According to BLYP, Pt₃NiSi₈ (space group Pm3̄m) has a near-Fermi-level density of states (DOS, window half-width ≈ 0.4 eV) of 0.306 states/eV per atom.
According to HSE06, Ge₂BiSe₃ (space group C2/m) has a calculated band gap of 0.65 eV.
According to DD-r2SCANH, AlB₄N₅ (space group I4̄) (uniaxial strain ε = -1.5% along [001]) has a calculated lowest direct bandgap of 7.096 eV.
At the PBEsol level, Ni2In-type SnMn₂ (space group P6₃/mmc) (without spin polarization) shows a near-Fermi-level density of states (DOS, window half-width ≈ 0.4 eV) of 2.223 states/eV per atom and an energy relative to the FM-initialized state of 443.2 meV per Mn atom.
According to HSE06, stannite Cu2HgSnSe4 (space group I-42m) (+1.2% biaxial strain in the (001) plane) has a calculated lowest direct bandgap of 0.260 eV. Experimentally, unstrained Cu2HgSnSe4 (stannite, I-42m) has a band gap of 0.17 eV (300 K, direct).
According to PET-OMat-S (machine-learned potential), MnMoGe (space group P6̄2m) (remark: doubtful: it relaxed to a cell whose proportions differ from the given one's by over 8%) has a lowest optical phonon frequency at Γ (imaginary shown as negative) of 86.99 cm-1.
According to HSE06+BSE, Al₄CO₄ (space group Cmc2₁) has a reflectance R at λ = 589 nm of 9.871 % and a refractive index n (λ = 589 nm) of 1.916. Experimentally, Al4CO4 (orthorhombic) has a refractive index of 1.985 (at 589 nm, least principal value).
According to PBEsol0, C₁₄H₁₂Br₄ (space group P1̄) (at a pressure of 1.5 GPa) has a calculated lowest direct bandgap of 4.186 eV.
At the revM06 level, B8 BaO (-1.6% (112̄0) biaxial strain) shows an energy at which optical absorption first reaches 10 per micrometre of 6.278 eV, a reflectance R at λ = 589 nm of 9.826 %, a refractive index n (λ = 589 nm) of 1.913, an imaginary refractive index (589 nm) of 0.000, a refractive index n (λ = 193 nm) of 2.359 and an imaginary refractive index (193 nm) of 0.162. As measured, unstrained BaO (Fm-3m) has a refractive index of 1.98 (at 589 nm, made by fusion).
According to r2SCAN, Ge3Si3C2 (space group Pmm2) (-2.4% uniaxial strain along [001]) has a d_max from Si to its first coordination shell of 2.307 Å and a mean ε_trans of 0.689 %.
According to PBEsol, MnCsBr₃ (space group P6₃/mmc) (remark: not the ground state; doubtful) has a direction-averaged hole mass m_h (harmonic mean) of 1.091 m_0.
At the r2SCAN level, FeTeSe (space group P2/m) shows a lattice constant a of 5.061 Å, a lattice constant b of 3.741 Å, a c-axis lattice parameter of 6.018 Å, a D_calc of 7.657 g cm⁻³, a mean nearest-neighbour (NN) spacing of 2.446 Å and a cell angle beta (conventional cell) of 92.90 degrees.
According to SevenNet-l3i5 (machine-learned potential), Sn₃SiC (space group Cm) has a lowest optical phonon frequency at Γ (imaginary shown as negative) of 37.04 cm-1.
At the r2SCAN level, IrGe (space group Pnma) (at a pressure of 9 GPa) shows a volume per atom of 15.0 Å^3/atom. Measurements on IrGe (Pnma) at ambient pressure find a volume of 15.37 Å³/atom (diffraction).
According to r2SCAN, Ru₆FeW (space group P4/mmm) (remark: not the ground state) has a volume per atom of 13.7 Å^3/atom.
According to PBEsol, BaRh2Sn (space group P63/mmc) has a formation energy of -0.41 eV/atom.
According to MACE-MPA-0 (machine-learned potential), ZnCu₂SiS₂Se₂ (space group Fmm2) has a B_0 of 68 GPa.
According to LDA, AlIn₂N₃ (space group P3m1) (uniaxial strain ε = +1.5% along [0001]) has a volume per atom of 13.6 Å^3/atom.
At the r2SCAN+SOC level, RuCaC (space group P4/nmm) (at a pressure of 3 GPa) shows a volume per atom of 18.1 Å^3/atom.
According to HSE06, SnZnCu₂S₄ (space group Fmm2) has a calculated band gap of 1.21 eV.
According to r2SCAN-L, MgLaAgSn2 (space group I-4m2) has a near-Fermi-level density of states (DOS, window half-width ≈ 0.2 eV) of 0.593 states/eV per atom.
According to MGGAC, CS₂ (space group Pbcn) (remark: doubtful) has an effective mass of electrons of 1.72 m_0.
According to LDA (VWN), CuV₇ (space group I4/mmm) has a near-Fermi-level density of states (DOS, window half-width ≈ 0.2 eV) of 1.223 states/eV per atom.
At the PBE0 level, SiSn (space group I-4) shows a calculated lowest direct bandgap of 1.995 eV.
According to LDA (VWN), Al2SeSCl2 (space group Pm) (-2.4% uniaxial strain along [010]) has a calculated band gap of 3.36 eV.
At the MACE-MPA-0+D3(BJ) (machine-learned potential) level, Al₂MgSe₂S₂ (space group C2) shows a B_0 of 49 GPa.
According to r2SCAN, Pt₂BaSi (space group Pmmn) has a D_calc of 10.03 g cm⁻³, a mean nearest-neighbour (NN) spacing of 2.721 Å, a lattice constant a of 4.257 Å, a lattice constant b of 6.881 Å, a c-axis lattice parameter of 6.279 Å and a mean Pt-site bond distance (CN = 6) of 2.608 Å.
At the r2SCAN level, GaNiCo₂ (space group P4/mmm) (fixed Pt₂NiGa cell) shows a net spin moment of 0.97 μB/atom.
At the PBEsol level, rock-salt PuSb shows a net spin moment of 2.50 μB/atom. In the lab, it shows a saturation moment per atom of 0.34 μB (single crystal, 5 K, SQUID magnetization).
According to HSE06, SnPbO₃ (space group R3̄) (fixed CaSnO₃ cell) has a calculated band gap of 2.94 eV. Experiment gives unstrained SnPbO3 (Fd-3m) a band gap of 2.8 eV (powder, UV-vis diffuse reflectance).
According to PET-OMAD-S (machine-learned potential), Pt6GeSi2 (space group Cmcm) has a volume per atom of 15.6 Å^3/atom.
According to PBEsol, orthorhombic InAgS₂ has an energy at which optical absorption first reaches 10 per micrometre of 2.159 eV, a reflectance R at λ = 589 nm of 25.45 %, a refractive index n (λ = 589 nm) of 2.960, an imaginary refractive index (589 nm) of 0.448, a refractive index n (λ = 193 nm) of 2.082 and an imaginary refractive index (193 nm) of 1.751. Experiment gives InAgS2 (chalcopyrite, I-42d) a refractive index of 2.5.